At the DFT-PBEsol level, IrNi₅ (space group P6̄2m, hexagonal) (at 4 GPa) shows a length of lattice vector a of 4.311 angstrom, a c of 4.083 angstrom, a mass density of 12.27 g/cm^3, an average nearest-neighbor distance of 2.483 angstrom, a shortest Ni–X distance (X in the first shell) of 2.476 angstrom and a longest Ni–neighbour distance in the first coordination sphere of 2.514 angstrom.
According to DFT-PBEsol, ordered SnS₀.₄Se₀.₄Te₀.₂ (space group R3m, rhombohedral) (at 1 GPa) has a volume per atom of 25.6 Å3/atom.
According to DFT (LDA), L12 GeNi₃ has a bulk modulus B_0 of 245 GPa.
According to HSE06@PBE, ordered In₀.₅Al₀.₅P₀.₅As₀.₅ (space group Pmn2₁, orthorhombic) (using the InGaPAs cell parameters) has a calculated band gap of 1.97 eV.
At the HSE12s level, full-Heusler Co₂SnV (remark: doubtful: the cell isn't fully relaxed) shows a DOS near E_F (about ±0.2 eV) of 0.234 states/eV per atom, a spin polarization near the Fermi level of -4.11 %, a Hill-averaged shear modulus G_H of 66.92 GPa, a Young's modulus (Voigt–Reuss–Hill average) of 167.3 GPa, a c11 of 221.7 GPa and a c12 of 60.87 GPa.
According to DFT-PBEsol, AgInSn₂Te₄ (space group P2/m, monoclinic) has a volume per atom of 28.3 Å3/atom.
At the DFT (r2SCAN) level, LuNi5 (space group P6/mmm) shows a magnetization M of 0.32 μ_B/atom.
At the hybrid DFT (HSE06) level, LuGa3 (space group Pm-3m) shows a volume per atom of 18.5 Å3/atom. In the lab, it shows a volume of 18.11 Å³/atom (diffraction).